orthorhombic GaAl3P3Sb (space group Pmm2)
functional: DFT (LDA)
formation energy: -0.43 eV/atom

tetragonal NaAuF4 (space group I4/mcm)
functional: DFT-r2SCAN
formation energy: -1.91 eV/atom

cubic Zr4C3N (space group Pm-3m)
functional: SevenNet-l3i5 (machine-learned potential)
formation energy: -1.11 eV/atom

tetragonal Sr4SbBiO (space group I4mm)
functional: DFT (LDA)
remark: doubtful: it includes the strain energy of another functional's geometry
formation energy: -1.69 eV/atom

hexagonal CuPd (space group P-6m2)
functional: PET-OMAD-S (machine-learned potential)
formation energy: -0.08 eV/atom
experimental value: CuPd (Pm-3m): formation enthalpy -25.3 kJ/mol

monoclinic HgPb3Sn2Te6 (space group C2/m)
functional: DFT-PBEsol
formation energy: -0.28 eV/atom

rhombohedral MgCd3ZnTe5 (space group R3m)
functional: DFT-r2SCAN
formation energy: -0.65 eV/atom

rhombohedral Cu3InSnSe2 (space group R-3m)
functional: PET-OMat-S (machine-learned potential)
formation energy: -0.10 eV/atom

cubic MgSc2O4 (space group Fd-3m)
functional: OFR2
formation energy: -3.38 eV/atom

orthorhombic Sc2OS2 (space group Cmc21)
functional: rVV10
formation energy: -2.56 eV/atom

tetragonal WTiSi2 (space group P4mm)
functional: AM05
formation energy: -0.47 eV/atom

Y3Sb2Te (space group P-3m1)
functional: DFT-HSE06
formation energy: -1.50 eV/atom